First-principles data

## Na2SrGeBr6 (space group R3), on the lattice of Na2SrSnBr6
PET-OMAD-S (machine-learned potential) results
remark: without LO-TO splitting
highest phonon wavenumber at q = 0 (without LO–TO splitting): 156 cm⁻¹

## SrPdRuGe2 (space group I-4m2)
MACE-MPA-0 (machine-learned potential) results
remark: without LO-TO splitting
highest phonon wavenumber at q = 0 (without LO–TO splitting): 218 cm⁻¹

## iron diboride (FeB2) (space group Pnma), at 5 GPa
DFT-r2SCAN results
remark: without LO-TO splitting
highest phonon wavenumber at q = 0 (without LO–TO splitting): 963 cm⁻¹

## SnBr3 (space group C2/m)
rVV10 results
remark: without LO-TO splitting
highest phonon wavenumber at q = 0 (without LO–TO splitting): 244 cm⁻¹

## V4TiO8 (space group C2/m)
MACE-MPA-0 (machine-learned potential) results
remark: not the ground state; without LO-TO splitting
highest phonon wavenumber at q = 0 (without LO–TO splitting): 623 cm⁻¹

## MgLaAg2Al (space group I-4m2), on the lattice of MgLaCu2Al
DFT-PBEsol results
remark: without LO-TO splitting
highest phonon wavenumber at q = 0 (without LO–TO splitting): 333 cm⁻¹

## InY2Ag (space group P4/mmm)
DFT-PBEsol results
remark: without LO-TO splitting
highest phonon wavenumber at q = 0 (without LO–TO splitting): 150 cm⁻¹

## HfMoSe2Te2 (space group P-3m1)
r²SCAN+rVV10 results
remark: without LO-TO splitting
highest phonon wavenumber at q = 0 (without LO–TO splitting): 259 cm⁻¹

## CaAu2AgZn2 (space group P-3m1), -1% biaxial strain in the (0001) plane
DFT-PBEsol results
remark: without LO-TO splitting
highest phonon wavenumber at q = 0 (without LO–TO splitting): 194 cm⁻¹

## BaPbSO6 (space group P312)
DFT-r2SCAN results
remark: without LO-TO splitting
highest phonon wavenumber at q = 0 (without LO–TO splitting): 708 cm⁻¹

## CdPbTe2 (space group R3m)
MACE-MPA-0 (machine-learned potential) results
remark: without LO-TO splitting
highest phonon wavenumber at q = 0 (without LO–TO splitting): 143 cm⁻¹

## ScLaPt2Al2 (space group P-3m1), at 12 GPa
MACE-MPA-0 (machine-learned potential) results
remark: without LO-TO splitting
highest phonon wavenumber at q = 0 (without LO–TO splitting): 351 cm⁻¹

## In2NP (space group P3m1), +1.5% biaxial strain in the (0001) plane, other dimensions held
DFT-PBEsol results
remark: without LO-TO splitting
highest phonon wavenumber at q = 0 (without LO–TO splitting): 514 cm⁻¹

## Rb2CdI3Cl (space group Immm)
r²SCAN+D3(BJ) results
remark: without LO-TO splitting
highest phonon wavenumber at q = 0 (without LO–TO splitting): 222 cm⁻¹

## LaCuAs2 (space group R-3m)
DFT-PBEsol results
remark: without LO-TO splitting
highest phonon wavenumber at q = 0 (without LO–TO splitting): 160 cm⁻¹

## wurtzite boron monophosphide, -3.6% uniaxial strain along [0001]
r²SCAN+D3(BJ) results
remark: without LO-TO splitting
highest phonon wavenumber at q = 0 (without LO–TO splitting): 872 cm⁻¹
experiment: unstrained BP (zinc blende, F-43m): highest zone-centre phonon 794 cm⁻¹ (300 K, Raman scattering)

## SrZrP2O8 (space group C2/m), on the lattice of SrZrAs2O8
r²SCAN+D3(BJ)-ATM results
remark: without LO-TO splitting
highest phonon wavenumber at q = 0 (without LO–TO splitting): 1178 cm⁻¹

## Sr3SiO (space group Imma)
DFT-PBEsol results
remark: without LO-TO splitting
highest phonon wavenumber at q = 0 (without LO–TO splitting): 350 cm⁻¹

## H2CdO2 (space group Cm)
DFT-r2SCAN results
remark: without LO-TO splitting
highest phonon wavenumber at q = 0 (without LO–TO splitting): 3777 cm⁻¹
experiment: H2CdO2 (P-3m1): highest zone-centre phonon 3607 cm⁻¹ (powder, infrared absorption)

## H3F2 (space group P1), at 6 GPa
PET-OMAD-S+D3(BJ) (machine-learned potential) results
remark: without LO-TO splitting
highest phonon wavenumber at q = 0 (without LO–TO splitting): 4187 cm⁻¹

## chalcopyrite cadmium germanium diphosphide (space group I-42d)
DFT-HSE06 results
remark: without LO-TO splitting
highest phonon wavenumber at q = 0 (without LO–TO splitting): 393 cm⁻¹

## ZrNbGe2Sb2 (space group P4mm)
DFT-PBEsol results
remark: without LO-TO splitting
highest phonon wavenumber at q = 0 (without LO–TO splitting): 244 cm⁻¹

## GaCl2I (space group C2/m), at 6 GPa
HSE06+D3 results
remark: without LO-TO splitting
highest phonon wavenumber at q = 0 (without LO–TO splitting): 436 cm⁻¹

## Ge2PtS2Te (space group P3m1)
PET-OMAD-S (machine-learned potential) results
remark: without LO-TO splitting
highest phonon wavenumber at q = 0 (without LO–TO splitting): 240 cm⁻¹

## CsLiCdO2 (space group C2/m)
DFT-HSE06 results
remark: without LO-TO splitting
highest phonon wavenumber at q = 0 (without LO–TO splitting): 502 cm⁻¹

## Ca2IrB (space group R3m)
DFT-PBEsol results
remark: without LO-TO splitting
highest phonon wavenumber at q = 0 (without LO–TO splitting): 573 cm⁻¹

## BiSbOS2 (space group P4/nmm)
rVV10 results
remark: without LO-TO splitting
highest phonon wavenumber at q = 0 (without LO–TO splitting): 458 cm⁻¹

## ZrGe (space group Cmcm)
DFT-PBEsol results
remark: without LO-TO splitting
highest phonon wavenumber at q = 0 (without LO–TO splitting): 254 cm⁻¹

## ordered WNbGe1.5Si2.5 (space group P4mm)
SevenNet-l3i5 (machine-learned potential) results
remark: without LO-TO splitting
highest phonon wavenumber at q = 0 (without LO–TO splitting): 433 cm⁻¹

## ScIrCoIn (space group F-43m)
DFT-r2SCAN results
remark: without LO-TO splitting
highest phonon wavenumber at q = 0 (without LO–TO splitting): 257 cm⁻¹

## Ca2CoPtN (space group P4/mmm)
PET-OMat-S (machine-learned potential) results
remark: without LO-TO splitting
highest phonon wavenumber at q = 0 (without LO–TO splitting): 885 cm⁻¹

## ordered MoS0.5SeTe0.5 (space group R3m), -2.4% biaxial strain in the (0001) plane
MACE-MPA-0+D3(BJ) (machine-learned potential) results
remark: without LO-TO splitting
highest phonon wavenumber at q = 0 (without LO–TO splitting): 420 cm⁻¹